Simulation summary

formula & symmetry & system & functional & calculated direct gap E_g,dir [eV] & experiment \\
\hline
diantimony pentoxide & No. 14 & - & DFT (LDA) & 0.315 & - \\
Si₂GeO₆ & No. 21 & -1.2% equibiaxial strain in (100) & HSE06@PBE & 6.500 & - \\
Al₃Se₂S & No. 8 & - & PBE0@PBE & 2.774 & - \\
Bi₄Sb₂STe₈ & No. 12 & - & DFT-HSE06 & 0.585 & - \\
BaCl2 & Pnma & -2.25% biaxial strain in the (100) plane & DFT-HSE06 & 6.090 & - \\
Pb₂HfZrO₆ & No. 38 & at p = 12 GPa & HSE06@PBE & 3.815 & - \\
InGaN₂ & No. 122 & - & PBEsol+D3(BJ) & 0.312 & In0.5Ga0.5N (alloy, wurtzite, P63mc): band gap = 1.75 eV (film, 295 K, optical absorption) \\
cubic perovskite magnesium metastannate & - & - & DFT-PBE & 2.107 & - \\
SrSc₂SnO₆ & No. 155 & - & DFT-PBEsol & 1.367 & - \\
beta-germanium(IV) nitride & - & +1% equibiaxial strain in (0001) & RPBE & 1.987 & - \\
Zn₂SSe & No. 115 & - & DFT-PBEsol & 1.756 & - \\
rutile germanium oxide & No. 136 & under uniaxial strain of +1.6% in the [100] direction, other dimensions fixed & DFT-PBEsol & 1.414 & unstrained GeO2 (rutile, P42/mnm): band gap = 4.68 eV \\
rutile (titania) & - & [100]–[001] shear strain: +0.75% & B3LYP & 3.656 & unstrained TiO2 (rutile, P42/mnm): smallest direct gap = 3.2 eV \\
MgCu2SiSe4 & Pmn21 & - & WC & 0.830 & - \\
CdZn₃O₄ & No. 156 & +0.75% equibiaxial strain in (0001) & LAK & 0.756 & CdZn3O4 (alloy, P63mc): band gap = 2.46 eV (film, near-band-edge luminescence) \\
SiGe₅N₈ & No. 6 & +0.75% equibiaxial strain in (010) & BLYP & 2.466 & - \\